crystal  symmetry  system  method  calculated bandgap [eV]  experiment
GaAl2N3  C2/m  (100) surface, 12.3 Å film  HSEsol  3.12  GaAl2N3 (alloy, P63mc): band gap 4.87 eV (film, optical transmittance and reflectance)
BiSbTe3  P21/m  sheet, 2 layers  r²SCAN+D4  0.75  -
Mg-Zn-Al compound Mg2Zn3Al2  C2/m  -  HSE12  0.00  -
nickel iodide (NiI3)  R-3  two-dimensional crystal, 2L  HSE06+D3(BJ)  0.00  -
V-Rh-Ga compound V2RhGa  I4/mmm  -  HSEsol  0.00  -
Hf-Co-Zn compound Hf2Co2Zn  -  slab model of the (010) surface, film thickness ~10 Å, plane indexed on the ordered lattice  HSE06  0.00  -
rubidium titanium fluoride (Rb2TiF5)  Immm  -  HSEsol  2.69  -
Ba1 O6 Sb2  P-31m  -  DD-RSH-CAM  6.62  -
Ir3Rh2Cu2  Imm2  -  HSE12  0.00  -
Nb-Ir-Co compound NbIrCo  Cmcm  -  PBEsol+DMFT  0.00  -
La-Pd-Al compound La2PdAl6  P-3m1  -  HISS  0.00  -
VMo2  C2/m  (001) surface, 4.4 Å film  PBEsol+DMFT  0.00  -
Y6In5Ga  Cmmm  (100) surface, 7.8 Å film  r²SCAN  0.00  -
Sr-Ag-Zn compound SrAg2Zn2  P4/nmm  -  HISS  0.00  -
indium gallium aluminum oxide (InGaAl2O6)  C2/c  (001) face, d_slab = 10.4 Å  r²SCAN+D3(BJ)  2.27  -
gallium aluminum nitride (GaAlN2)  Cm  (010) face, d_slab = 4.7 Å  HSE06@PBE  2.85  -